Calculations on HfZrNi2Sn2 in R3m (+4.5% (11-20) biaxial strain, out-of-plane dimension fixed) with MACE-MPA-0 (machine-learned potential) yield a strain energy Es of 67.05 meV per atom and an average in-plane stress (tensile positive) of 11.11 GPa. With DFT-PBE, we obtain for Pt3As2Se2 in I213 an atomic volume of 19.7 Å^3/atom. Calculations on Y3Sc2In3N8 in Cm (+1% equibiaxial strain in (010)) with DFT-r2SCAN yield an atomic volume of 13.3 Å^3/atom. Calculations on MoSi2-type Hf2Cu in I4/mmm (-0.8% biaxial strain in the (001) plane) with r2SCAN+SOC yield a theoretical bandgap of 0.00 eV. With DFT (LDA), we obtain for MoReS2Te2 in P3m1 (+1.6% uniaxial strain along [0001]) a mean density of states in a window of roughly ±0.2 eV centred on EF of 0.431 states/eV per atom. Calculations on GaAl2As3 in Imm2 (4.5 GPa) with DFT-PBEsol yield a static dielectric constant ε0 of 12.0. Calculations on Sn2Mo2N5F5 in Pm with DFT-PBEsol yield a formation energy of -0.95 eV per atom. As measured, unstrained AgCl (Fm-3m) has a volume of 21.33 Å³/atom (diffraction). With GFN1-xTB (tight binding), we obtain for rock-salt AgCl (-3% equibiaxial strain in (111)) an atomic volume of 21.5 Å^3/atom. Measurements on unstrained CrSi2 (P6222) find a smallest direct gap of 0.67 eV (optical absorption). With DFT-PBE, we obtain for hexagonal CrSi2 (+2.4% [0001] uniaxial strain) a theoretical lowest direct band-gap energy E_dir of 0.583 eV. With AM05, we obtain for a free-standing 2D crystal of CoTe2 (strained -1% along both in-plane axes) a mean density of states in a window of roughly ±0.2 eV centred on EF of 0.678 states/eV per atom, a strain energy Es of 1.514 meV per atom and an avg. in-plane σ2D (tension > 0) of -0.663 N/m. Calculations on Nb2TiTaO8 in Pmmm (same cell size and shape as Nb2TiVO8) with DFT-PBEsol yield a theoretical bandgap of 0.00 eV. Calculations on SrFeSnBi in I4/mmm (same cell size and shape as SrFePbBi) with DFT-r2SCAN yield a magnetic moment per atom of 0.00 μB per atom. With AM05, we obtain for NaVS2 in P-3m1 a magnetic moment per atom of 0.50 μB per atom. With PBE+U, we obtain for In6Cr2PtO8 in R-3m a formation energy of -1.63 eV per atom. In the lab, PtCu3 (Pm-3m) shows a formation enthalpy of -43.2 kJ/mol. With DFT-PBEsol, we obtain for L12 PtCu3 (remark: doubtful: it includes the strain energy of another functional's geometry) a formation energy of -0.09 eV per atom. With MACE-MPA-0 (machine-learned potential), we obtain for Na6S5O in P3 (remark: without LO-TO splitting) a highest-frequency Γ mode without LO–TO splitting of 669 1/cm.